Simulation summary

α-Ga$_{4}$GeO$_{8}$ (C2/m, no. 12) (-3% uniaxial strain along [010]) was studied in r²SCAN, where its volume equals 10.8 Å³/atom. Experiment gives unstrained Ga4GeO8 (C2/m) a volume of 10.84 Å³/atom (diffraction).
FeSeO (P2$_{1}$/c, no. 14) (+1.2% biaxial strain in the (100) plane) was studied in r²SCAN, where its volume equals 12.2 Å³/atom.
delta-WC (-0.75% biaxial strain in the (11-20) plane) was studied in r²SCAN, where its volume equals 10.3 Å³/atom. In the lab, unstrained WC (P-6m2) shows a volume of 10.38 Å³/atom (300 K, diffraction).
Au$_{6}$Sn$_{5}$ (C2/c, no. 15) (+0.75% biaxial strain in the (001) plane) was studied in r²SCAN, where its volume equals 22.6 Å³/atom.
Within r²SCAN, Sc4CuAuAg6 (I4mm) is found to have a volume of 18.1 Å³/atom.
Within BLYP, AuIn2SnBi (P3m1) (+3% biaxial strain in the (0001) plane) is found to have a volume of 32.8 Å³/atom.
Within PET-MAD-S 1.6+D3(BJ) (machine-learned potential), Ge$_{3}$Cl$_{8}$ (F$\bar{4}$3c, no. 219) (at 6 GPa) is found to have a volume of 23.0 Å³/atom.
Within GGA-PBEsol, Ge6S3Se2Te (Cm) (-1.2% biaxial strain in the (001) plane) is found to have a volume of 21.2 Å³/atom.
C6H6S6 (P21/c) (+0.8% uniaxial strain along [010]) was studied in rVV10, where its volume equals 13.4 Å³/atom. When unstrained C6H6S6 (P21/c) is measured, the volume is 13.81 Å³/atom (293 K, diffraction).
Within HSE, Rb2CuRhF6 (Fm-3m) is found to have a volume of 15.1 Å³/atom.
Within r²SCAN, CaAc2O4 (I4/mmm) is found to have a volume of 17.1 Å³/atom.
BaPbTiNbO6 (I4/mmm) (at 3 GPa) was studied in PET-OMat-S (machine-learned potential), where its volume equals 13.3 Å³/atom.